When Sb6Se2Te7 (C2/m) is calculated with rev-vdW-DF2, the volume is 32 Å³ per atom.
When trigonal GaAlP2 (P3m1) is calculated with PBE, the volume is 21 Å³ per atom.
When orthorhombic FeNiB2 (Pmn2_1) is calculated with MACE-MPA-0 (machine-learned potential), the volume is 8 Å³ per atom.
When Ba3SrS4 (Pm-3m) is calculated with r²SCAN, the volume is 32 Å³ per atom.
We ran MACE-MPA-0 (machine-learned potential) on orthorhombic Pb3HgSeTe3 (Amm2) and found that its volume is 35 Å³ per atom.
We ran MACE-MPA-0 (machine-learned potential) on orthorhombic CoCuAl2 (Pmn2_1) and found that its volume is 12 Å³ per atom.
We ran PET-OMat-S (machine-learned potential) on ZrPtGe (F-43m) and found that its volume is 20 Å³ per atom. When ZrPtGe (Pnma) is measured, the volume is 16.91 Å³/atom (295 K, diffraction).
When tetragonal BaSrAg4O4 (I-4m2) is calculated with PBEsol, the volume is 17 Å³ per atom.